DFT results

Crystal, Symmetry, System, measured, Method, Remark, Result
Mg2OS, I-42d, -, -, TPSS, doubtful: it includes the strain energy of another functional's geometry, enthalpy of formation -2.0 eV per atom
(100) HfNbAg surface, P4/nmm, thickness t = 8.5 Å, -, PBEsol, -, E_surf 2.1 J m-2
3R delafossite YCuO2, -, "Bi-on-Cu substitution, site fraction 1/13", -, HSE06, -, unit cell dimension a 3.518 Å; length of lattice vector c 17.35 Å; average distance from the dopant site to its 2 nearest neighbors 2.257 Å; ΔV_atom/V_atom 1.122 %
Mn3Sn, P6_3/mmc, "Be-on-Sn substitution, site fraction 1/6", -, HSEsol, -, electronic density of states near the Fermi level (within about 0.4 eV) 0.496 states/eV per atom; spin polarization ratio near the Fermi energy -55.19 %; total spin magnetic moment of the cell 74.9 Bohr magnetons; largest on-site spin moment 4.250 Bohr magnetons
SnCoGe, F-43m, -, -, rMS-RPBEl, -, theoretical energy gap 0.0 eV
Sc6Sb5Se, C2/m, "neutral O interstitial, 36-atom cell", -, PBEsol, -, electronic density of states near the Fermi level (within about 0.4 eV) 0.253 states/eV per atom
(10-10) TiNb2C surface, P6_3/mmc, thickness t = 13.3 Å, -, r²SCAN, -, average nearest-neighbor distance 2.317 Å; slab thickness d between the centres of the outermost atoms 11.88 Å; minimum interatomic distance 2.118 Å
stannite Cu2HgSiTe4, I-42m, "(100) surface, 15.2 Å film", -, LDA, doubtful: the gap is so narrow that the bands may be crossed or inverted, theoretical minimum direct energy gap 0.168 eV
Pd3Al, P4/mbm, "neutral interstitial H atom, Al-rich limit, 32-atom supercell", -, BEEF-vdW, doubtful, formation enthalpy 0.1 eV
Ti4Cu3, P6/mmm, -, -, PBEsol, -, V/N 14 Å^3/atom
K2PdTe2, Immm, "(100) surface, 6.0 Å film", -, r²SCAN, -, average nearest-neighbor distance 2.918 Å; slab thickness d between the centres of the outermost atoms 4.205 Å; minimum interatomic distance 2.556 Å
(010) SrHN surface, Cmcm, thickness t = 12.6 Å, -, MACE-MPA-0 (machine-learned potential), -, E_surf 0.6 J m-2
W2B, I4/mcm, "Ir-on-W substitution, site fraction 1/16", -, HSE06, -, electronic density of states near the Fermi level (within about 0.4 eV) 0.359 states/eV per atom
Y2PdGa, P4/mmm, -, -, HISS, -, electronic density of states near the Fermi level (within about 0.2 eV) 0.453 states/eV per atom; ⟨vF⟩ 5.494 10⁵ m/s
ZrTaC2, R-3m, "neutral interstitial B atom, supercell size: 32 atoms", -, HSE03, -, electronic density of states near the Fermi level (within about 0.4 eV) 0.236 states/eV per atom
(100) CoPtNi2 surface, I4/mmm, thickness t = 5.4 Å, -, r²SCAN, -, work function φ 4.9 eV
NiAl5, P4/mmm, -, -, MACE-MPA-0 (machine-learned potential), -, V/N 15 Å^3/atom
Hf2ZrTiN4, R-3m, -, -, r²SCAN, -, unit cell dimension a 3.169 Å; length of lattice vector c 30.99 Å; crystal density 10.20 g/cc; average nearest-neighbor distance 2.226 Å; minimum interatomic distance 2.195 Å
YCo2Si2, I4/mmm, "Ge-on-Si substitution, 25% Ge substitution", -, TM, -, electronic density of states near the Fermi level (within about 0.4 eV) 0.594 states/eV per atom
K3Ag3Sb2, R-3m, "Se-on-Sb substitution, site fraction 1/8", -, BLYP, -, theoretical largest gap near EF 1.251 eV; theoretical E_LUMO − E_HOMO 0.000 eV
post-perovskite MgGeO3, -, "Pt-on-Ge substitution, site fraction 1/6", "undoped MgGeO3 (Pbca): optical gap = 5.68 eV (polycrystal, 295 K, diffuse reflectance)", GW (G0W0@r2SCAN), -, theoretical largest gap near EF 4.857 eV; theoretical E_LUMO − E_HOMO 4.857 eV
V2Se3, C2/m, "neutral Se vacancy (site 1 of 3), 30-atom cell", -, HSE06+D3(BJ), doubtful, total spin magnetic moment of the cell 2 Bohr magnetons; largest on-site spin moment 2.054 Bohr magnetons
(100) tetragonal perovskite CsSrCl3 surface, -, thickness t = 15.5 Å, -, r²SCAN, -, CBM depth below vacuum 1.7 eV
Ba3HfZr2P6, C2/m, -, -, vdW-DF3-opt1, -, V/N 24 Å^3/atom